DFT results

EAM (force field) gives Ta4MoWFe2 (space group P4/mmm) (1 + 1 superlattice) a C44 of 88.78 GPa, a Poisson's ratio (Hill) of 0.326, an isotropic aggregate V$_P$ of 4.331 km s⁻¹, a polycrystalline shear wave velocity of 2.200 km s⁻¹ and a Debye temperature derived from elastic moduli of 295.1 K.
PET-OMAD-S (machine-learned potential) predicts that Cs₃RbK₂Bi₂ intermetallic (space group #156) has a C44 of 4.74 GPa, a Poisson's ratio (Hill) of 0.243, an isotropic aggregate V$_P$ of 2.059 km s⁻¹, a polycrystalline shear wave velocity of 1.200 km s⁻¹ and a Debye temperature derived from elastic moduli of 107.6 K.
PET-MAD-S 1.6 (machine-learned potential) gives NbAs (space group I41md) a C44 of 92.83 GPa, a Poisson's ratio (Hill) of 0.262, an isotropic aggregate V$_P$ of 5.854 km s⁻¹, a polycrystalline shear wave velocity of 3.324 km s⁻¹ and a Debye temperature derived from elastic moduli of 423.2 K. When it is measured, the Debye temperature is 450 K (Weyl semimetal phase, single crystal, calorimetric, thermal relaxation calorimetry).
MACE-MPA-0 (machine-learned potential) gives PtZnO$_2$ (space group R-3m) a C44 of 43.01 GPa, a maximum zone-centre vibrational frequency of the computational cell of 516.4 cm^-1, a Poisson's ratio (Hill) of 0.322, an isotropic aggregate V$_P$ of 4.375 km s⁻¹, a polycrystalline shear wave velocity of 2.244 km s⁻¹ and a Debye temperature derived from elastic moduli of 327.9 K.
SevenNet-l3i5 (machine-learned potential) predicts that IrCo4 (space group I4/m) has a C44 of 191.4 GPa, a maximum zone-centre vibrational frequency of the computational cell of 243.6 cm^-1, a Poisson's ratio (Hill) of 0.300, an isotropic aggregate V$_P$ of 5.353 km s⁻¹, a polycrystalline shear wave velocity of 2.860 km s⁻¹ and a Debye temperature derived from elastic moduli of 422.1 K.
SevenNet-0 (machine-learned potential) predicts that CoIn$_2$ (space group P4/mmm) has a C44 of 15.43 GPa, a maximum zone-centre vibrational frequency of the computational cell of 205.7 cm^-1, a Poisson's ratio (Hill) of 0.387, an isotropic aggregate V$_P$ of 3.941 km s⁻¹, a polycrystalline shear wave velocity of 1.690 km s⁻¹ and a Debye temperature derived from elastic moduli of 210.4 K.
SevenNet-l3i5 (machine-learned potential) predicts that USTe (space group P4/nmm) has a C44 of 24.53 GPa, a maximum zone-centre vibrational frequency of the computational cell of 279.8 cm^-1, a Poisson's ratio (Hill) of 0.365, an isotropic aggregate V$_P$ of 3.428 km s⁻¹, a polycrystalline shear wave velocity of 1.581 km s⁻¹ and a Debye temperature derived from elastic moduli of 179.8 K.
PBEsol predicts that wurtzite GaP (space group P63mc) has a C44 of 42.65 GPa, a Poisson's ratio (Hill) of 0.243, an empirical Vickers hardness estimate of 7.940 GPa, an isotropic aggregate V$_P$ of 6.093 km s⁻¹, a polycrystalline shear wave velocity of 3.552 km s⁻¹ and a Debye temperature derived from elastic moduli of 431.7 K. In the lab, GaP (F-43m) shows a Poisson's ratio of 0.31 (single crystal), a longitudinal speed of sound of 6.3 km/s, a transverse speed of sound of 3.75 km/s and a Debye temperature of 444 K (from elastic constants). In the lab, GaP (zinc-blende, F-43m) shows a Knoop hardness of 950 kgf/mm².
MACE-MPA-0 (machine-learned potential) predicts that Fe$_4$Al$_3$Si (space group P4/mmm) has a C44 of 147.2 GPa, a Poisson's ratio (Hill) of 0.240, an isotropic aggregate V$_P$ of 7.201 km s⁻¹, a polycrystalline shear wave velocity of 4.211 km s⁻¹ and a Debye temperature derived from elastic moduli of 620.2 K.
PET-OMat-S (machine-learned potential) predicts that Ir$_2$GaSn (space group P-6m2) has a C44 of 93.64 GPa, a maximum zone-centre vibrational frequency of the computational cell of 187.4 cm^-1, a Poisson's ratio (Hill) of 0.362, an isotropic aggregate V$_P$ of 4.063 km s⁻¹, a polycrystalline shear wave velocity of 1.890 km s⁻¹ and a Debye temperature derived from elastic moduli of 240.2 K.
PET-MAD-S 1.6 (machine-learned potential) gives Hf$_2$Zr$_2$CN$_2$ (space group I-4m2) ((1,1) superlattice) a C44 of 127.4 GPa, a maximum zone-centre vibrational frequency of the computational cell of 552.6 cm^-1, a Poisson's ratio (Hill) of 0.198, an isotropic aggregate V$_P$ of 6.091 km s⁻¹, a polycrystalline shear wave velocity of 3.736 km s⁻¹ and a Debye temperature derived from elastic moduli of 510.7 K.
MACE-MPA-0 (machine-learned potential) predicts that Ta$_2$Cr$_3$Co (space group R-3m) has a C44 of 77.11 GPa, a maximum zone-centre vibrational frequency of the computational cell of 239.1 cm^-1, a Poisson's ratio (Hill) of 0.328, an isotropic aggregate V$_P$ of 5.140 km s⁻¹, a polycrystalline shear wave velocity of 2.602 km s⁻¹ and a Debye temperature derived from elastic moduli of 363.8 K.
SevenNet-0 (machine-learned potential) gives ZnInAsSe (space group R3m) a C44 of 15.62 GPa, a maximum zone-centre vibrational frequency of the computational cell of 196.7 cm^-1, a Poisson's ratio (Hill) of 0.324, an isotropic aggregate V$_P$ of 3.696 km s⁻¹, a polycrystalline shear wave velocity of 1.887 km s⁻¹ and a Debye temperature derived from elastic moduli of 210.0 K.
PET-OMat-S (machine-learned potential) predicts that Sb$_3$Te$_2$ (space group R-3m) (remark: doubtful: it relaxed to a cell whose proportions differ from the given one's by over 8%) has a C44 of 7.77 GPa, a Poisson's ratio (Hill) of 0.360, an isotropic aggregate V$_P$ of 2.888 km s⁻¹, a polycrystalline shear wave velocity of 1.351 km s⁻¹ and a Debye temperature derived from elastic moduli of 142.1 K.
PET-OMat-S (machine-learned potential) predicts that Mg4RhAu2Ag (space group R-3m) has a C44 of 25.91 GPa, a Poisson's ratio (Hill) of 0.347, an isotropic aggregate V$_P$ of 3.794 km s⁻¹, a polycrystalline shear wave velocity of 1.836 km s⁻¹ and a Debye temperature derived from elastic moduli of 237.8 K.
PET-MAD-S 1.6 (machine-learned potential) gives TaNb$_2$Ge$_2$ (space group P4/mbm) a C44 of 98.43 GPa, a maximum zone-centre vibrational frequency of the computational cell of 268.3 cm^-1, a Poisson's ratio (Hill) of 0.286, an isotropic aggregate V$_P$ of 5.179 km s⁻¹, a polycrystalline shear wave velocity of 2.837 km s⁻¹ and a Debye temperature derived from elastic moduli of 369.4 K.